According to PET-OMat-S (machine-learned potential), orthorhombic VWRhPt (space group Pmmm) (+4.5% shear, axes [100] and [001]) has a lowest optical phonon frequency at Γ (imaginary shown as negative) of 84.01 1/cm.

At the GGA-PBEsol level, In4GaP5 (space group I-4) (-4.5% uniaxial strain along [100]) shows an average volume per atom of 23.9 Å³ per atom.

According to optB88-vdW, monoclinic RbAgAu2Se2 (space group C2/m) has an average volume per atom of 29.4 Å³ per atom.

According to PET-OMat-S (machine-learned potential), trigonal Rh3NiGa2 (space group P-3m1) has a polycrystalline shear modulus in the Voigt-Reuss-Hill approximation of 76.78 GPa, an E_Hill of 203.6 GPa, a c11 of 320.7 GPa, a c12 of 150.5 GPa, a c13 of 118.5 GPa and a c33 of 340.4 GPa.

At the r²SCAN level, MnIrTe (space group F-43m) shows a B0 of 129 GPa.

At the r2SCAN+SOC level, tetragonal Al2ScPd3 (space group P4/mmm) shows an average volume per atom of 15.3 Å³ per atom.

According to vdW-DF2, NiV (space group Pm-3m) has a net spin moment of 0.60 μB/atom.

At the AM05 level, orthorhombic Mg2Pd2Al (space group Immm) (+1% strain applied along the [001] axis) shows a D(E) averaged from about 0.2 eV below to about 0.2 eV above EF of 0.382 states/eV per atom.

At the PET-OMat-S (machine-learned potential) level, B6AsP3Sb2 (space group P1) shows an average volume per atom of 14.1 Å³ per atom.

At the HSE06 level, monoclinic Sc6In3PN2 (space group C2/m) shows a D(E) averaged from about 0.4 eV below to about 0.4 eV above EF of 0.324 states/eV per atom, a polycrystalline shear modulus in the Voigt-Reuss-Hill approximation of 60.28 GPa, an E_Hill of 149.1 GPa, a highest zone-center phonon frequency of the computed cell of 451.5 1/cm, an alloy formation enthalpy from the R-3m parent compounds Sc2InN and Sc2InP of 31.27 meV/atom and an isotropic Poisson ratio (VRH) of 0.237.

According to LDA, hexagonal YRuAl (space group P-6m2) (at the lattice parameters of YRuGa) has a D(E) averaged from about 0.2 eV below to about 0.2 eV above EF of 0.636 states/eV per atom and a mean magnitude of the group velocity on the Fermi surface of 4.825 10⁵ m/s.

At the PET-OMat-S (machine-learned potential) level, Ruddlesden-Popper Sr2TiO4 (space group I4/mmm) (+0.75% shear strain between [001] and [110]) shows a directionally averaged lattice thermal conductivity κL at 300 K of 4.437 W/m-K, a κL perpendicular to c at 300 K of 5.120 W/m-K, a c-axis κ_lat at 300 K of 3.072 W/m-K and an average κL at 300 K (isotopically pure) of 4.447 W/m-K. Experimentally, Sr2TiO4 (I4/mmm) has a thermal conductivity of 2.9 W/(m K) (film, 200 nm, along c, 295 K, time-domain thermoreflectance).

According to r2SCAN+SOC, SrPd3Au2 (space group Cmmm) (remark: doubtful: the average over energy may be far from the value at the Fermi level itself, and can even change the other way) has a D(E) averaged from about 0.4 eV below to about 0.4 eV above EF of 0.568 states/eV per atom.

At the r²SCAN level, CsGaS2-mC16 (space group C2/c) shows a lowest optical phonon frequency at Γ (imaginary shown as negative) of 33.56 1/cm, a mean electronic dielectric constant ε∞ of 3.528 and a static refractive index n(0) averaged over directions of 1.878.

According to LDA, monoclinic In2Te5 (space group C2/m) (+1.5% strain applied along the [010] axis) has a calculated bandgap of 0.52 eV.

According to HSE06, hexagonal Au3Zn (space group P63/mmc) has a D(E) averaged from about 0.2 eV below to about 0.2 eV above EF of 0.217 states/eV per atom.